| Crystal | Symmetry | Case | Theory | Remark | Result | measured |
|---|---|---|---|---|---|---|
| CdGeO3 (cadmium metagermanate) | R-3c, rhombohedral | -1% equibiaxial strain in (0001) | DFT-PBEsol | doubtful | static k value 57.7 | - |
| MgCu2-type LuAl2 | - | - | PW91 | - | computed E_gap 0.00 eV | band gap 0 eV (a metal, no gap) |
| RbTl7Mn2O6 | C2/m | - | PBE+U | - | highest spin moment of any atom 4.450 μB | - |
| Fe2Pt2Co3 | I4/mmm | +3% biaxial strain in the (100) plane | DFT-PBE | doubtful | strain energy per atom 24.44 meV/atom | - |
| La2Ag4LiMg | P4/mmm, tetragonal | - | PET-MAD-S 1.6 (machine-learned potential) | - | elastic stiffness coefficient c11 30.40 GPa; elastic stiffness coefficient c12 76.08 GPa; elastic stiffness coefficient c13 48.69 GPa; elastic stiffness coefficient c33 55.66 GPa; elastic stiffness coefficient c44 -19.29 GPa | - |
| In3GaTe4 | I422 | +1% biaxial strain in the (001) plane | DFT-r2SCAN | - | relative change in the (001) interplanar spacing -0.427 % | - |
| wolframite-type gallium tantalate | P2/c, monoclinic | - | DFT-PBEsol | - | ρ 8.183 g cm⁻³; avg. NN distance rNN 1.933 angstrom; unit-cell edge length a 4.600 angstrom; cell length b 5.582 angstrom; c 4.973 angstrom; cell angle beta (conventional cell) 90.49 deg | a = 4.592, b = 5.569, c = 4.965 Å (powder, Rietveld refinement, on the paper's own axes) |
| Hg4ZnTe5 | I-4m2 | +1.5% biaxial strain in the (110) plane | Stillinger-Weber (force field) | - | cell volume per atom 32.9 Å^3/atom | - |
| δ′-niobium mononitride | - | under uniaxial strain of +3% in the [0001] direction | DFT-PBEsol | without LO-TO splitting | maximum zone-center phonon frequency (no LO-TO splitting) 631 cm-1 | - |
| InAl2N2As | P3m1, trigonal | - | revPBE+D3(BJ) | - | cell volume per atom 14.5 Å^3/atom | - |
| In3GaN4 | Pm | +2% biaxial strain in the (001) plane, other dimensions held | DFT-r2SCAN | - | computed E_gap 0.20 eV | - |
| ordered NiPtGe0.5Si1.5 | Pm, monoclinic | under uniaxial strain of +1.6% in the [010] direction | RPBE | - | strain energy per atom 1.243 meV/atom; uniaxial stress (+ tensile, − compressive) 1.654 GPa | - |
| NiCu8Sb3 | I-4m2 | - | DFT-PBEsol | - | ρ 9.236 g cm⁻³; avg. NN distance rNN 2.676 angstrom; unit-cell edge length a 3.841 angstrom; c 22.72 angstrom; average first-shell bond length around the Sb site 2.819 angstrom | - |
| α-cesium tin triiodide | Pm-3m, cubic | under uniaxial strain of -2% in the [001] direction | DFT-r2SCAN | - | ρ 4.382 g cm⁻³; avg. NN distance rNN 3.350 angstrom; shortest Sn–neighbor distance in the first coordination shell 3.059 angstrom; maximum distance from Sn to its first-shell neighbors 3.129 angstrom; mean ε_trans 0.234 % | - |
| Td-tungsten telluride | - | under uniaxial strain of -2% in the [010] direction | r2SCAN+D3(BJ) | - | density of states N(E) averaged over approximately EF ± 0.4 eV 0.199 states/eV per atom; strain energy per atom 5.145 meV/atom; uniaxial stress (+ tensile, − compressive) -3.281 GPa | - |
| ordered Sn0.5Ge0.5 | F-43m, cubic | - | DFT-r2SCAN | doubtful: it includes the strain energy of another functional's geometry | relative energy vs. the I-4m2 polymorph -239.7 meV/atom | - |
| SnGe3S4 | C2/m | -3% biaxial strain in the (001) plane | WC | - | computed E_gap 0.00 eV | Ge0.75Sn0.25S (Pnma): band gap 1.4 eV (nanostructure, diffuse reflectance) |
| PdAg3 | I4/mmm, tetragonal | under uniaxial strain of +3% in the [001] direction | DFT-PBE | - | lowest q = 0 optical phonon frequency ν_opt (minus sign if imaginary) 107.5 cm-1 | - |
| Al4HfZrC5 | R3m, rhombohedral | - | optB88-vdW | - | computed E_gap 0.00 eV | - |
| Al3BiAs2O12 | C2 | - | DFT-r2SCAN | - | cell volume per atom 14.3 Å^3/atom | - |
| Pd8In2Se | P4/mmm, tetragonal | +2.25% shear deformation between [100] and [001] | DFT (LDA) | - | density of states N(E) averaged over approximately EF ± 0.4 eV 0.358 states/eV per atom; strain energy per atom 1.912 meV/atom; shear component of the stress tensor 1.753 GPa | - |
| NaInCl4 | P3m1 | - | PBE+D3(BJ) | - | heat of formation -1.15 eV per atom | - |
| Pb2FeBiO6 | Fm-3m, cubic | 5 GPa | DFT-PBEsol | not the ground state | unit-cell edge length a 8.044 angstrom; ρ 9.892 g cm⁻³; avg. NN distance rNN 2.084 angstrom | - |
| NiSi2 (nickel disilicide) | Fm-3m, cubic | under uniaxial strain of +2.4% in the [001] direction | DFT (LDA) | - | density of states N(E) averaged over approximately EF ± 0.2 eV 0.303 states/eV per atom; avg. Fermi velocity vF 6.930 10⁵ m/s | - |
| ordered In0.5Ga0.5Sb0.75P0.25 | R3m, rhombohedral | - | PBE0 | - | computed E_gap 0.50 eV | - |
| ordered W0.25Mo0.75S2 | Pmm2, orthorhombic | +2.4% equibiaxial strain in (010) | HSE06@PBE | - | computed E_gap 1.08 eV | - |
| cubic strontium titanium oxide | - | -3% equibiaxial strain in (111) | DFT-PBE | - | conduction-band effective mass 0.53 m_e | SrTiO3 (Pm-3m): electron mass 1.5 mₑ (a cyclotron mass, at a low temperature, by quantum oscillations, on electron-doped single crystals) |
| CuO2 | Fd-3m | at 4 GPa | PBE+U | - | density of states N(E) averaged over approximately EF ± 0.4 eV 0.727 states/eV per atom; spin polarisation of the electronic states near the Fermi level 79.99 %; highest spin moment of any atom 0.482 μB | - |
| Ag2CuSn | P3m1 | at 20 GPa | DFT-r2SCAN | - | volumetric change -14.33 % | - |
| W3Mo | P2/m | +1.5% uniaxial strain along [100] | DFT (LDA) | - | density of states N(E) averaged over approximately EF ± 0.2 eV 0.496 states/eV per atom; uniaxial stress (+ tensile, − compressive) 5.276 GPa | - |
| YScIn4N6 | Cm, monoclinic | - | DFT (LDA) | doubtful: it includes the strain energy of another functional's geometry | heat of formation -0.72 eV per atom | - |
| ordered PbHf0.5Ti0.5O3 | P4/mmm, tetragonal | - | DFT-PBE | doubtful: it includes the strain energy of another functional's geometry | heat of formation -2.53 eV per atom | - |